Computed values

NaScBi2O6 in R3, -1.5% equibiaxial strain in (0001) by r2SCAN => volume 13.8 Å3/atom
AsSeCl in C2/m by optB88-vdW => minimum optical phonon frequency ω_min at the Γ point (imaginary modes negative) 63.25 cm^-1
KCdClBr2 in P21/m, cell parameters taken from RbCdClBr2 by HSE06 => theoretical energy gap 4.12 eV
zinc-blende Si0.5Ge0.5 in F-43m, at 4.5 GPa by WC => volume 20.4 Å3/atom
TaRu5Si4 in P4/mmm by PBEsol+DMFT => largest local d moment surviving at long times in the paramagnet 0.038 μ_B, largest equal-time local magnetic moment of any d shell 1.440 μ_B, mass enhancement m*/m 1.062
Hf4N in Cmmm, cell parameters taken from Ti4N by r2SCAN => mean nearest-neighbour distance 2.086 angstrom, avg. 1NN shell distance (Hf site) 2.099 angstrom
Ga2Se2Te in I41md by PBEsol => volume 28.2 Å3/atom [expt.: volume = 28.26 Å³/atom (diffraction)]
LaSeO3F in P-1, -1.5% strain applied along the [001] axis by SevenNet-0 (machine-learned potential) => volume 19.7 Å3/atom
ordered Sn0.875Ge0.125AsSe in P2 by DD-r2SCANH => theoretical energy gap 1.96 eV
Y2ZnAl3 in P3m1 by PBEsol => volume 20.3 Å3/atom
MgZrN2 in R-3m, -1% equibiaxial strain in (0001) by LC-ωPBE => theoretical energy gap 6.82 eV
orthorhombic BaSi2 in Pnma, -0.8% equibiaxial strain in (010) by HSE06 => theoretical energy gap 1.35 eV [expt.: unstrained BaSi2 (orthorhombic BaSi2 type, Pnma): band gap = 1.3 eV (300 K, indirect)]
Nb4Rh4Sn3Sb in P-43m by SOGGA => volume 19.0 Å3/atom
Al2BAs3 in P3m1, uniaxial [0001] strain of +1%, laterally clamped by HSEsol => theoretical smallest direct gap 1.165 eV
α-Bi2SeO5 in Aem2, +0.8% uniaxial strain along [001] by rVV10 (remark: without LO-TO splitting) => highest Γ-point phonon frequency 743 cm^-1
ordered CdS0.25Se0.5Te0.25 in R3m by Stillinger-Weber (force field) => Voigt–Reuss–Hill shear modulus 28.30 GPa, polycrystalline Young's modulus (Hill) 71.61 GPa, C11 88.59 GPa, C12 31.55 GPa, C13 30.04 GPa, C33 97.91 GPa
Zr2NbC2N in I4/mmm by PBEsol => density of states N(E) averaged over approximately EF ± 0.2 eV 0.314 states/eV per atom, Voigt–Reuss–Hill shear modulus 185.2 GPa, polycrystalline Young's modulus (Hill) 450.9 GPa, C11 474.5 GPa, C12 194.2 GPa, C13 111.0 GPa
Y4CS3 in I4/mmm by PBEsol => heat of formation -1.75 eV/atom
ordered SnS0.2Se0.4Te0.4 in R-3m by TASK => theoretical smallest direct gap 0.230 eV
Sr2V2O7 in C2/m by revM06 => theoretical energy gap 7.05 eV [expt.: Sr2V2O7 (P-1): band gap = 2.97 eV (powder, UV-visible absorption edge)]
VPtS3Te in P3m1, cell parameters taken from SnPtS3Te by HISS => largest local spin magnetic moment μ_spin 1.798 μ_B
TiPt6Pd in P4/mmm, +2% biaxial strain in the (001) plane by PBEsol (remark: doubtful) => energy relative to the unstrained structure 10.63 meV per atom
Sn3Pb3Si2 in P3m1, +1% equibiaxial strain in (0001) by r2SCAN => volume 33.8 Å3/atom
CaZr2Ru2 in I4/mmm by r2SCAN => minimum optical phonon frequency ω_min at the Γ point (imaginary modes negative) 78.48 cm^-1
Hg2Zn3STe4 in R3m by r2SCAN+rVV10 => heat of formation -0.39 eV/atom
Au3NbSeTe3 in R3m by PBEsol => directional harmonic mean hole mass ⟨1/mh*⟩⁻¹ 0.268 m₀, Voigt–Reuss–Hill shear modulus 18.47 GPa, polycrystalline Young's modulus (Hill) 46.77 GPa, C11 56.35 GPa, C12 20.95 GPa
B4AsN3 in P-43m by PBEsol0 => volume 7.5 Å3/atom
chalcopyrite CdSnAs2, +3% strain applied along the [110] axis by PET-OMAD-S+D3(BJ) (machine-learned potential) (remark: without LO-TO splitting) => highest Γ-point phonon frequency 230 cm^-1
CrWMo2Pt8 in I4/mmm by LDA => magnetic moment 0.05 μ_B/atom
BaSrIn4S4Se4 in C222, at 4 GPa by PBEsol => minimum optical phonon frequency ω_min at the Γ point (imaginary modes negative) 30.84 cm^-1
ordered Pd2In0.5Ga0.5Al2 in C2/m by PBEsol (remark: without LO-TO splitting) => highest Γ-point phonon frequency 334 cm^-1
ordered Mg0.5Cd0.5SnSb0.5As1.5 in Cm by r2SCAN => theoretical energy gap 0.00 eV